formula & space group & system & theory & remark & top optical phonon [cm⁻¹] & measured \\
\hline
Zn$_{3}$MgS$_{2}$Te$_{2}$ & C2, no. 5 & uniaxially strained by -0.8% along [100] & PET-OMat-S (machine-learned potential) & without LO-TO splitting & 334 & - \\
Sr4GeS5 & I4 & at 1 GPa & HSE12s & without LO-TO splitting & 282 & - \\
AlZn$_{2}$Nb & P4/mmm, no. 123 & - & PET-OMAD-S (machine-learned potential) & without LO-TO splitting & 324 & - \\
Hf$_{3}$SSe$_{5}$ & P3m1, no. 156 & - & rVV10 & without LO-TO splitting & 289 & - \\
TiZr$_{3}$O$_{8}$ & P-43m, no. 215 & - & rigid-ion Morse (force field) & without LO-TO splitting & 879 & - \\
GeSi$_{3}$ & P-3m1, no. 164 & - & PET-OMAD-S (machine-learned potential) & without LO-TO splitting & 485 & Si0.75Ge0.25 (diamond-type random alloy, Fd-3m): highest zone-centre phonon 502 cm⁻¹ (film, 300 K, Raman scattering) \\
ZnBr$_{3}$ & C2, no. 5 & lattice parameters set to CdBr$_{3}$ values & HSE12 & doubtful: it relaxed to a cell whose proportions differ from the given one's by over 8%; without LO-TO splitting & 218 & - \\
VNbMgO$_{2}$F$_{8}$ & Cm, no. 8 & uniaxially strained by +1.2% along [100] & HSE06+D3(BJ) & without LO-TO splitting & 1178 & - \\
3R-tungsten disulfide & - & shear strain of +1.5% between the [1-100] and [11-20] directions & GFN1-xTB (tight binding) & without LO-TO splitting & 445 & unstrained WS2 (P63/mmc): highest zone-centre phonon 438.3 cm⁻¹ (powder, 300 K, infrared reflectance) \\
IrPd$_{5}$Mo$_{2}$ & Amm2, no. 38 & shear strain of +3.38% between the [100] and [001] directions & r2SCAN meta-GGA & without LO-TO splitting & 231 & - \\
Heusler InAu$_{2}$Zr & Fm-3m, no. 225 & - & DFT (PBEsol) & without LO-TO splitting & 135 & - \\
Sn$_{2}$Ni$_{3}$Cu$_{3}$ & Fmmm, no. 69 & -3% biaxial strain parallel to (100) & PET-OMat-S (machine-learned potential) & without LO-TO splitting & 252 & - \\
zinc diphosphide (ZnP$_{2}$) & Pna2$_{1}$, no. 33 & - & DFT-LDA & without LO-TO splitting & 475 & - \\
AgNi$_{3}$N & Pm-3m, no. 221 & -1.5% biaxial strain parallel to (001) & HSE06 hybrid DFT & without LO-TO splitting & 586 & - \\
ScNbCo4 & F-43m & -1% biaxial strain in the (110) plane & PET-OMat-S (machine-learned potential) & without LO-TO splitting & 343 & - \\
Ga$_{2}$AuLa$_{3}$ & P4/mmm, no. 123 & -0.75% biaxial strain parallel to (001) & PET-OMat-S (machine-learned potential) & without LO-TO splitting & 131 & - \\
SrO2 & Immm & on the lattice of CaO2 & r2SCAN meta-GGA & without LO-TO splitting & 964 & unstrained SrO2 (I4/mmm): highest zone-centre phonon 865 cm⁻¹ (powder, Raman) \\
SnTi$_{3}$ & Pm-3m, no. 221 & uniaxially strained by +0.5% along [111] & HSE06 hybrid DFT & without LO-TO splitting & 260 & - \\
SnZr$_{2}$S$_{5}$Te & P1, no. 1 & - & PET-MAD-S 1.6+D3(BJ) (machine-learned potential) & without LO-TO splitting & 325 & - \\
TiTa$_{2}$Si$_{2}$C$_{5}$ & P3m1, no. 156 & - & PET-OMAD-S (machine-learned potential) & without LO-TO splitting & 779 & - \\
VBa$_{2}$O$_{4}$ & I4/mmm, no. 139 & ε$_{biax}$ = +3% in the (100) plane, all other strains zero & DFT (PBEsol) & without LO-TO splitting & 482 & - \\
Bi$_{2}$SrBaS$_{5}$ & Cm, no. 8 & shear strain of +3.6% between the [100] and [010] directions & DFT (PBEsol) & without LO-TO splitting & 271 & - \\
ZnHgCd$_{2}$Te$_{4}$ & R3m, no. 160 & - & Stillinger-Weber (force field) & without LO-TO splitting & 262 & - \\
Cr$_{2}$SiMoC$_{4}$ & P3m1, no. 156 & - & r2SCAN meta-GGA & without LO-TO splitting & 757 & - \\
ZrTiGe$_{2}$As$_{2}$ & P4mm, no. 99 & - & r2SCAN meta-GGA & without LO-TO splitting & 257 & - \\
B$_{2}$NP & R3m, no. 160 & - & DFT (PBEsol) & without LO-TO splitting & 1071 & - \\
copper germanium sulfide (Cu$_{2}$GeS$_{3}$) & Imm2, no. 44 & - & PET-OMAD-S (machine-learned potential) & without LO-TO splitting & 383 & - \\
Mo$_{4}$Ti$_{3}$ & R3m, no. 160 & - & DFT (PBEsol) & without LO-TO splitting & 277 & - \\
AlW$_{2}$C & P6$_{3}$/mmc, no. 194 & - & r2SCAN meta-GGA & without LO-TO splitting & 691 & - \\
GaAlY$_{6}$Se$_{4}$ & C2/m, no. 12 & +1.5% biaxial strain parallel to (001) & DFT (PBEsol) & without LO-TO splitting & 293 & - \\
InBSb2 & R3m & - & r2SCAN meta-GGA & without LO-TO splitting & 589 & - \\
TaTlBa$_{2}$O$_{6}$ & Fm-3m, no. 225 & uniaxially strained by -1.6% along [001] & PET-OMat-S (machine-learned potential) & without LO-TO splitting & 776 & - \\